{"compound": "LaFe2SbAs", "space_group": "#63", "method": "PBEsol", "calculated density [g cm⁻³]": 7.961, "mean NN distance [Å]": 2.556, "unit-cell edge length a [Å]": 6.012, "lattice parameter b [Å]": 10.63, "unit-cell edge length c [Å]": 5.839, "average nearest-neighbor distance at the 8-coordinate Fe site [Å]": 2.673}
{"compound": "Ru2Rh", "space_group": "#155", "method": "r2SCAN", "calculated density [g cm⁻³]": 12.46, "mean NN distance [Å]": 2.649, "unit-cell edge length a [Å]": 4.681, "unit-cell edge length c [Å]": 12.85, "average nearest-neighbor distance at the 12-coordinate Rh site [Å]": 2.676}
{"compound": "MgHfN2", "space_group": "R-3m", "method": "r2SCAN", "calculated density [g cm⁻³]": 8.616, "mean NN distance [Å]": 2.213, "unit-cell edge length a [Å]": 3.173, "unit-cell edge length c [Å]": 15.31, "average nearest-neighbor distance at the 6-coordinate Hf site [Å]": 2.194}
{"compound": "Ta3Rh", "space_group": "#223", "method": "r2SCAN", "calculated density [g cm⁻³]": 15.81, "mean NN distance [Å]": 2.645, "unit-cell edge length a [Å]": 5.138, "average nearest-neighbor distance at the 12-coordinate Rh site [Å]": 2.872}
{"compound": "chalcopyrite MgSnAs2", "space_group": "I-42d", "method": "HSE06", "calculated density [g cm⁻³]": 4.393, "mean NN distance [Å]": 2.617, "unit-cell edge length a [Å]": 6.096, "unit-cell edge length c [Å]": 11.91, "average distance d_avg from Mg to the 4 nearest atoms [Å]": 2.625}
{"compound": "MgCaZn3Te5", "space_group": "Imm2", "method": "r2SCAN", "calculated density [g cm⁻³]": 4.617, "mean NN distance [Å]": 2.728, "unit-cell edge length a [Å]": 4.447, "lattice parameter b [Å]": 4.454, "unit-cell edge length c [Å]": 32.63, "average nearest-neighbor distance at the 4-coordinate Te site [Å]": 2.765}
{"compound": "SrZn5", "space_group": "#216", "method": "r2SCAN", "calculated density [g cm⁻³]": 6.154, "mean NN distance [Å]": 2.853, "unit-cell edge length a [Å]": 7.648, "average distance from the Zn site to its first coordination shell [Å]": 2.905}
{"compound": "HgPb2I3Cl", "space_group": "#8", "method": "r2SCAN", "calculated density [g cm⁻³]": 5.038, "mean NN distance [Å]": 3.183, "unit-cell edge length a [Å]": 20.00, "lattice parameter b [Å]": 4.538, "unit-cell edge length c [Å]": 7.904, "β angle of the conventional unit cell [degrees]": 108.6}
{"compound": "Al3N2Sb", "space_group": "#156", "method": "r2SCAN", "calculated density [g cm⁻³]": 4.076, "mean NN distance [Å]": 2.034, "unit-cell edge length a [Å]": 3.092, "unit-cell edge length c [Å]": 11.35, "average nearest-neighbor distance at the 4-coordinate Sb site [Å]": 3.003}
{"compound": "LiMgIrSn", "space_group": "#216", "method": "r2SCAN", "calculated density [g cm⁻³]": 8.775, "mean NN distance [Å]": 2.760, "unit-cell edge length a [Å]": 6.374, "average nearest-neighbor distance at the 8-coordinate Ir site [Å]": 2.760}
{"compound": "W2MnSe4Te2", "space_group": "P3m1", "method": "r2SCAN+rVV10", "remark": "not the ground state", "calculated density [g cm⁻³]": 8.015, "mean NN distance [Å]": 2.588, "unit-cell edge length a [Å]": 3.386, "unit-cell edge length c [Å]": 20.73, "average nearest-neighbor distance at the 6-coordinate Mn site [Å]": 2.667}
{"compound": "Cu2ZnSiO4", "space_group": "#12", "method": "r2SCAN", "calculated density [g cm⁻³]": 5.713, "mean NN distance [Å]": 1.837, "unit-cell edge length a [Å]": 11.36, "lattice parameter b [Å]": 2.815, "unit-cell edge length c [Å]": 5.222, "β angle of the conventional unit cell [degrees]": 98.06}
{"compound": "NaAg3TiS4", "space_group": "#215", "method": "r2SCAN", "calculated density [g cm⁻³]": 3.988, "mean NN distance [Å]": 2.452, "unit-cell edge length a [Å]": 6.015, "average nearest-neighbor distance at the 4-coordinate Ag site [Å]": 2.524}
{"compound": "Ti8NbVCo2", "space_group": "I4/mmm", "method": "PBEsol", "calculated density [g cm⁻³]": 6.001, "mean NN distance [Å]": 2.634, "unit-cell edge length a [Å]": 4.309, "unit-cell edge length c [Å]": 19.21, "average distance d_avg from Nb to the 12 nearest atoms [Å]": 2.810, "average distance d_avg from V to the 12 nearest atoms [Å]": 2.810}
{"compound": "PbHgSeTe", "space_group": "Cm", "method": "PBEsol", "calculated density [g cm⁻³]": 7.985, "mean NN distance [Å]": 2.778, "unit-cell edge length a [Å]": 7.564, "lattice parameter b [Å]": 4.391, "unit-cell edge length c [Å]": 15.59, "β angle of the conventional unit cell [degrees]": 99.18}
{"compound": "Y3CuAl3Sn2", "space_group": "#189", "method": "r2SCAN", "calculated density [g cm⁻³]": 5.481, "mean NN distance [Å]": 2.778, "unit-cell edge length a [Å]": 7.296, "unit-cell edge length c [Å]": 4.262, "average nearest-neighbor distance at the 9-coordinate Cu site [Å]": 2.720}
{"compound": "ordered SrBr1.75Cl0.25", "space_group": "#6", "method": "HSE06", "calculated density [g cm⁻³]": 3.705, "mean NN distance [Å]": 3.068, "unit-cell edge length a [Å]": 7.771, "lattice parameter b [Å]": 4.751, "unit-cell edge length c [Å]": 11.47, "β angle of the conventional unit cell [degrees]": 90.13}
{"compound": "KFeI4", "space_group": "#81", "method": "PBEsol", "calculated density [g cm⁻³]": 4.119, "mean NN distance [Å]": 2.708, "unit-cell edge length a [Å]": 8.722, "unit-cell edge length c [Å]": 6.387, "average nearest-neighbor distance at the 4-coordinate K site [Å]": 3.660}
{"compound": "MgP2", "space_group": "Pna21", "method": "r2SCAN", "calculated density [g cm⁻³]": 2.078, "mean NN distance [Å]": 2.291, "unit-cell edge length a [Å]": 9.832, "lattice parameter b [Å]": 5.362, "unit-cell edge length c [Å]": 5.230, "average nearest-neighbor distance at the 4-coordinate Mg site [Å]": 2.567}
{"compound": "ThCr2Si2-type SrCo2Si2", "space_group": "I4/mmm", "method": "r2SCAN", "calculated density [g cm⁻³]": 5.252, "mean NN distance [Å]": 2.432, "unit-cell edge length a [Å]": 3.904, "unit-cell edge length c [Å]": 10.86, "average nearest-neighbor distance at the 16-coordinate Sr site [Å]": 3.270, "experimental value": "a = 3.974 Å (powder X-ray diffraction)"}
{"compound": "MgAs3P", "space_group": "#7", "method": "HSE06", "calculated density [g cm⁻³]": 4.138, "mean NN distance [Å]": 2.398, "unit-cell edge length a [Å]": 5.332, "lattice parameter b [Å]": 5.373, "unit-cell edge length c [Å]": 7.928, "β angle of the conventional unit cell [degrees]": 98.33}
{"compound": "Sn3MoS6Se2", "space_group": "P3m1", "method": "r2SCAN+rVV10", "calculated density [g cm⁻³]": 4.894, "mean NN distance [Å]": 2.553, "unit-cell edge length a [Å]": 3.604, "unit-cell edge length c [Å]": 24.20, "average nearest-neighbor distance at the 6-coordinate Mo site [Å]": 2.535}
{"compound": "In3AlAs2P2", "space_group": "Pmm2", "method": "HSE06", "calculated density [g cm⁻³]": 4.737, "mean NN distance [Å]": 2.496, "unit-cell edge length a [Å]": 4.172, "lattice parameter b [Å]": 8.323, "unit-cell edge length c [Å]": 5.888, "average distance d_avg from P to the 4 nearest atoms [Å]": 2.524}
{"compound": "BeZn4Se4Te", "space_group": "Imm2", "method": "r2SCAN", "calculated density [g cm⁻³]": 5.230, "mean NN distance [Å]": 2.426, "unit-cell edge length a [Å]": 3.998, "lattice parameter b [Å]": 3.998, "unit-cell edge length c [Å]": 28.37, "average nearest-neighbor distance at the 4-coordinate Be site [Å]": 2.316}
{"compound": "AlB2-type scandium diboride", "space_group": "#191", "method": "r2SCAN", "calculated density [g cm⁻³]": 3.666, "mean NN distance [Å]": 2.053, "unit-cell edge length a [Å]": 3.143, "unit-cell edge length c [Å]": 3.525, "average distance d_avg from Sc to the 12 nearest atoms [Å]": 2.530, "experimental value": "density = 3.67 g/cm³ (AlB2 type, 298 K), a = 3.148 Å (AlB2 type, X-ray powder diffraction)"}
{"compound": "Na2NiPd2Se4", "space_group": "#69", "method": "r2SCAN", "calculated density [g cm⁻³]": 5.234, "mean NN distance [Å]": 2.533, "unit-cell edge length a [Å]": 5.978, "lattice parameter b [Å]": 11.12, "unit-cell edge length c [Å]": 12.09, "average distance d_avg from Pd to the 4 nearest atoms [Å]": 2.465}
{"compound": "ordered Sn3.5Si2.5C", "space_group": "#160", "method": "r2SCAN", "calculated density [g cm⁻³]": 5.074, "mean NN distance [Å]": 2.378, "unit-cell edge length a [Å]": 3.545, "unit-cell edge length c [Å]": 89.82, "average distance from the Sn site to its first coordination shell [Å]": 3.063}
{"compound": "HfScB4", "space_group": "#191", "system": "superlattice period 1 + 1", "method": "r2SCAN", "calculated density [g cm⁻³]": 7.407, "mean NN distance [Å]": 2.048, "unit-cell edge length a [Å]": 3.137, "unit-cell edge length c [Å]": 7.016, "average distance d_avg from Sc to the 12 nearest atoms [Å]": 2.531, "average distance d_avg from Hf to the 12 nearest atoms [Å]": 2.512}
{"compound": "K5AuI3Br", "space_group": "#8", "method": "r2SCAN", "calculated density [g cm⁻³]": 3.422, "mean NN distance [Å]": 3.403, "unit-cell edge length a [Å]": 16.24, "lattice parameter b [Å]": 4.893, "unit-cell edge length c [Å]": 11.97, "β angle of the conventional unit cell [degrees]": 119.5}
{"compound": "Ba2GaVO6", "space_group": "#225", "method": "r2SCAN", "calculated density [g cm⁻³]": 6.644, "mean NN distance [Å]": 2.098, "unit-cell edge length a [Å]": 7.890, "average nearest-neighbor distance at the 6-coordinate V site [Å]": 1.909}
{"compound": "Ga5AlSb6", "space_group": "#157", "method": "r2SCAN", "calculated density [g cm⁻³]": 5.291, "mean NN distance [Å]": 2.654, "unit-cell edge length a [Å]": 7.494, "unit-cell edge length c [Å]": 7.137, "average nearest-neighbor distance at the 4-coordinate Sb site [Å]": 2.659}
{"compound": "FePtSi2", "space_group": "#123", "method": "r2SCAN", "calculated density [g cm⁻³]": 10.11, "mean NN distance [Å]": 2.545, "unit-cell edge length a [Å]": 4.025, "unit-cell edge length c [Å]": 3.115, "average nearest-neighbor distance at the 8-coordinate Pt site [Å]": 2.545}